## Na2SnZrS4 (P2/m)
r²SCAN results
atomic volume: 22.0 A^3/atom

## PtAuZn (I4mm)
PBEsol results
atomic volume: 15.0 A^3/atom

## Zr2V3Cr (R-3m)
HSE06 results
atomic volume: 15.9 A^3/atom

## PbCd5Te2S4 (P1)
PBEsol+D3(BJ) results
atomic volume: 27.5 A^3/atom

## Mn3PdC (Pm-3m)
HISS results
remark: not the ground state
atomic volume: 14.2 A^3/atom

## HfNbMo2 (Pm)
PBEsol results
atomic volume: 17.0 A^3/atom

## MgZn6O7 (R3m)
PET-OMat-S (machine-learned potential) results
atomic volume: 12.4 A^3/atom

## Ti2ZnGe3 (Amm2), +1% biaxial strain in the (100) plane
r²SCAN results
atomic volume: 15.9 A^3/atom

## Hf3Zr2TiAu3Cu3 (Cmm2)
PBEsol results
remark: doubtful: it relaxed to a cell whose proportions differ from the given one's by over 8%
atomic volume: 17.4 A^3/atom

## CaPdN (P4/mmm)
r2SCAN-L results
atomic volume: 16.3 A^3/atom

## Na3As (P63/mmc)
PET-OMAD-S (machine-learned potential) results
atomic volume: 24.9 A^3/atom
observed: volume 25.17 Å³/atom (diffraction)

## Ta5V (P-3m1)
MS-PBEl results
atomic volume: 17.1 A^3/atom

## Ag8CuNi (Cmmm)
r²SCAN results
atomic volume: 16.0 A^3/atom

## Ga5P3As2 (I-4m2)
PBEsol results
atomic volume: 21.1 A^3/atom

## Cu4AgAl5 (P4/mmm)
HSE03 results
atomic volume: 14.1 A^3/atom

## half-Heusler ZrPtSn
r²SCAN results
atomic volume: 21.6 A^3/atom